wurtzite BeO [P63mc], Co substituting for Be, 1 in 36; r2SCAN meta-GGA; calculated largest energy gap near the Fermi level 2.661 eV; calculated E_gap (HOMO-LUMO) 2.625 eV [experiment: undoped BeO (bromellite, P63mc): band gap = 10.2 eV]
(112̄0) ordered AlP₀.₅Sb₀.₅ surface [R3m], 8.2 Å film; HSE06 hybrid DFT; surface formation energy 0.61 J/m2
Zr-Ti-V-Mn compound Zr₂TiV₆Mn₃ [Immm]; DFT (PBEsol); bulk elastic modulus 180 GPa
Br5 Cl1 Cs2 Ir1 [I4mm], Fe on the Ir site (FeIr), 1 in 4; r2SCAN+rVV10; near-Fermi-level density of states (DOS, window half-width ≈ 0.4 eV) 0.605 states/eV per atom; spin polarization near the Fermi level -30.62 %; net magnetic moment of the simulation cell (spin only) 8.458 μ_B; maximum atom-resolved spin moment 3.901 μ_B
SrFeGa4 [Pmma]; r2SCAN+rVV10; near-Fermi-level density of states (DOS, window half-width ≈ 0.4 eV) 0.401 states/eV per atom; spin polarization near the Fermi level -34.79 %; maximum atom-resolved spin moment 1.929 μ_B
indium nickel oxide (InNiO₃) [R3c]; r2SCAN meta-GGA; lattice constant a 5.200 angstrom; c 13.43 angstrom; volumetric mass density 7.018 g/cc; mean nearest-neighbour (NN) spacing 1.975 angstrom; minimum atomic pair distance r_min 1.942 angstrom
silver chromium bromide (Ag₂CrBr₆) [R3̄]; HSEsol; maximum atom-resolved spin moment 3.071 μ_B
strontium calcium bismuth oxide (SrCa₄Bi₂O₂) [Pmm2]; DFT (PBEsol); bulk elastic modulus 52 GPa
hafnium tantalum aluminum carbide (HfTa₂AlC₂) [P6₃/mmc], N on the C site (NC), 1 in 16; DFT (PBEsol) (remark: doubtful: two programs disagree under PBEsol); substitution energy -1.37 eV
BaSr5TiO8 [P1], close pair; MACE-MPA-0 (machine-learned potential); pair interaction energy (negative = attractive) -0.112 eV
Ti-Ta-Al compound TiTaAl₄ [Cmcm]; WC; calculated band gap 0.00 eV
Ta4AlSi [P4/mcc], neutral Ta vacancy, 24-atom cell; r2SCAN meta-GGA; mean radial displacement of the defect's first coordination shell (positive outward) -0.135 angstrom; maximum host-atom displacement 0.209 angstrom
rubidium silver gold selenide (RbAg₂AuSe₂) [C2/m]; r2SCAN meta-GGA; formation energy -0.52 eV atom⁻¹
Pd-Au-In compound Pd₃AuIn [Cmcm], (100) slab, 9.2 Å film; DFT (PBEsol); near-Fermi-level density of states (DOS, window half-width ≈ 0.2 eV) 0.598 states/eV per atom
Ga3 In3 S1 Te5, neutral Ga-site vacancy (VGa) (next to 1 In and 3 Te) in a sheet, 60-atom cell, from the pure elements; r2SCAN meta-GGA; defect formation enthalpy ΔH_f 2.40 eV
Hf3N [R-3c], Zr substituting for Hf, 1 in 24; DFT (PBEsol); near-Fermi-level density of states (DOS, window half-width ≈ 0.4 eV) 0.657 states/eV per atom
S1 Sn1 Te1 [Imma]; DFT (PBEsol); near-Fermi-level density of states (DOS, window half-width ≈ 0.4 eV) 0.275 states/eV per atom
ordered In₀.₅Ga₀.₅N [P4̄m2], neutral In on the Ga site (InGa), 32-atom cell; DD-RSH-CAM; calculated largest energy gap near the Fermi level 1.432 eV; calculated E_gap (HOMO-LUMO) 1.432 eV [experiment: In0.5Ga0.5N (alloy, wurtzite, P63mc): band gap = 1.75 eV (film, 295 K, optical absorption)]
(0001) ordered Sr₀.₅Ca₀.₅Sn₃ surface [R3̄m], 10.9 Å film; r2SCAN meta-GGA; near-Fermi-level density of states (DOS, window half-width ≈ 0.2 eV) 0.406 states/eV per atom
ordered RuGe₀.₅Sn₀.₅ [P4/mmm], neutral Ru on the Sn site (RuSn), 32-atom cell; r2SCAN meta-GGA (remark: doubtful: the result may have an error that comes from the set-up or the analysis); mean radial displacement of the defect's first coordination shell (positive outward) -0.036 angstrom
Fe4Al3Ge [P4/mmm]; PBEsol+DMFT; max. long-lived d moment (PM state) 0.528 μ_B; largest unscreened (instantaneous) d-shell local moment 1.703 μ_B
ordered In₀.₅Ga₀.₅S [P2₁/m]; HSE06 hybrid DFT; calculated smallest valence-to-conduction band gap at the same k-point 2.006 eV
Au1 Bi1 O1 S1 [Cmme]; r2SCAN meta-GGA; lattice constant a 5.641 angstrom; unit-cell edge length b 5.664 angstrom; c 9.234 angstrom
L12 Pu₃Ga; PBEsol+SOC (remark: not the ground state); near-Fermi-level density of states (DOS, window half-width ≈ 0.2 eV) 3.208 states/eV per atom; maximum atom-resolved spin moment 4.596 μ_B; magnitude of the largest atomic orbital magnetic moment 1.993 μ_B